{"compound": "tetragonal Si3C2Ge", "space_group": "I-4m2", "method": "PBE", "remark": "doubtful: it includes the strain energy of another functional's geometry", "energy of formation [eV per atom]": 0.32}
{"compound": "cubic Cu2Ru", "space_group": "Fm-3m", "method": "PET-OMat-S (machine-learned potential)", "volume [Å³ per atom]": 15.6}
{"compound": "orthorhombic Ti2LaKO6", "space_group": "Amm2", "system": "+1% [001] uniaxial strain", "method": "PBE", "remark": "without LO-TO splitting", "top optical phonon [cm⁻¹]": 711}
{"compound": "rhombohedral Hf2Si3C3Sn2", "space_group": "R3m", "method": "LDA", "energy of formation [eV per atom]": 0.25}
{"compound": "eta2-CuAl", "space_group": "C2/m", "method": "AM05", "density of states within about 0.2 eV of the Fermi level [states/eV per atom]": 0.212}
{"compound": "tetragonal Ag3In3N2Bi2", "space_group": "P4mm", "method": "PBEsol", "energy of formation [eV per atom]": 0.41}
{"compound": "In2AlAs3", "space_group": "P3m1", "system": "on the lattice of In2AlP3", "method": "PBEsol", "remark": "without LO-TO splitting", "top optical phonon [cm⁻¹]": 391}
{"compound": "rhombohedral LiHTa2O6", "space_group": "R3", "method": "PBEsol", "remark": "doubtful: it includes the strain energy of another functional's geometry", "energy of formation [eV per atom]": -2.47}
{"compound": "tetragonal AgNbSi2", "space_group": "P4/nmm", "method": "PET-OMAD-S (machine-learned potential)", "elastic constant C44 [GPa]": 72.77}
{"compound": "orthorhombic NiRb2Te2", "space_group": "Immm", "system": "[100], [010] shear strain component = +1.5%", "method": "PBE", "remark": "without LO-TO splitting", "top optical phonon [cm⁻¹]": 229}
{"compound": "HfGeO4", "space_group": "I41/a", "method": "PBEsol", "static permittivity": 17.6}
{"compound": "NiCu5", "space_group": "C2/m", "system": "+2% biaxial strain in the (001) plane, other dimensions held", "method": "EAM (force field)", "energy relative to the unstrained cell [meV/atom]": 9.737, "mean in-plane stress, positive in tension [GPa]": 6.460}
{"compound": "monoclinic Ga3AlO6", "space_group": "Cm", "method": "PBE", "theoretical band gap [eV]": 2.35, "experiment": "Al0.5Ga1.5O3 (alloy, monoclinic beta, C2/m): band gap = 5.15 eV (film, XPS energy loss onset)"}
{"compound": "orthorhombic Al3GaAs4", "space_group": "Amm2", "system": "under biaxial strain of -2.4% in the (100) plane", "method": "PBEsol", "remark": "without LO-TO splitting", "top optical phonon [cm⁻¹]": 386}
{"compound": "Zn2HfGeO6", "space_group": "R3", "method": "SevenNet-l3i5+D3(BJ) (machine-learned potential)", "remark": "without LO-TO splitting", "top optical phonon [cm⁻¹]": 725}
{"compound": "tetragonal MnHgTe2", "space_group": "P-4m2", "method": "WC", "remark": "not the ground state", "largest spin moment on one atom [μB]": 4.270}
{"compound": "In2Al2N3Sb", "space_group": "P3m1", "system": "at 2 GPa", "method": "r2SCAN+D3(BJ)", "volume [Å³ per atom]": 16.0}
{"compound": "2H-SnS2", "space_group": "P-3m1", "system": "+1% [1-100] uniaxial strain", "method": "r2SCAN+D3(BJ)", "energy relative to the unstrained cell [meV/atom]": 0.859, "uniaxial stress, positive in tension [GPa]": 1.232}
{"compound": "rhombohedral Mn4NaO8", "space_group": "R-3m", "method": "PET-OMat-S (machine-learned potential)", "remark": "without LO-TO splitting", "top optical phonon [cm⁻¹]": 578}
{"compound": "tetragonal Ni8CN", "space_group": "P4/mmm", "method": "PBEsol", "energy of formation [eV per atom]": 0.11}
{"compound": "BaSnNb2O6", "space_group": "P4/mmm", "method": "LAK", "remark": "doubtful: it includes the strain energy of another functional's geometry", "energy of formation [eV per atom]": -2.49}
{"compound": "MgSnO2", "space_group": "P4/nmm", "method": "r2SCAN+D3(BJ)", "volume [Å³ per atom]": 14.3}
{"compound": "rhombohedral GaScMgO4", "space_group": "R3m", "system": "under biaxial strain of -0.8% in the (0001) plane", "method": "PET-OMAD-S (machine-learned potential)", "volume [Å³ per atom]": 11.1}
{"compound": "C", "space_group": "Fd-3m", "system": "+2% biaxial strain in the (110) plane", "method": "PBE", "remark": "without LO-TO splitting", "top optical phonon [cm⁻¹]": 1279, "experiment": "unstrained C (diamond, Fd-3m): highest zone-centre phonon = 1332 cm⁻¹ (single crystal, Raman)"}
{"compound": "T2-Al2MgC2", "system": "under biaxial strain of -1.6% in the (11-20) plane", "method": "PBEsol", "strain normal to the (11-20) plane [%]": 0.700}
{"compound": "trigonal SnSi2Ge3", "space_group": "P3m1", "method": "PBEsol", "density of states within about 0.2 eV of the Fermi level [states/eV per atom]": 0.058}
{"compound": "K2TaAsO6", "space_group": "Fm-3m", "method": "PBE", "volume [Å³ per atom]": 11.8}
{"compound": "Ni2CuSn", "space_group": "Ama2", "system": "+2.4% biaxial strain in the (001) plane, other dimensions held", "method": "PBE", "density of states within about 0.2 eV of the Fermi level [states/eV per atom]": 0.629}
{"compound": "rhombohedral Al5SbAs4", "space_group": "R3m", "method": "revTPSS", "mean electron mass [electron masses]": 0.31}
{"compound": "tetragonal V2Se5", "space_group": "I4/mmm", "method": "PBEsol", "theoretical band gap [eV]": 0.00}
{"compound": "GeSiO4", "space_group": "C2", "system": "C2 order with 12% unlike pairs", "method": "HSE06", "remark": "doubtful: the cells may differ in a second way, such as a distortion that only some of them made, so their differences needn't come from the stated change", "theoretical band gap [eV]": 5.37}
{"compound": "trigonal TaSiC2", "space_group": "P3m1", "system": "P3m1 configuration, 38% heteroatomic pairs", "method": "PBE", "density [g/cm³]": 7.800, "mean distance to the nearest neighbour [Å]": 1.972, "lattice constant a [Å]": 3.217, "lattice constant c [Å]": 22.14}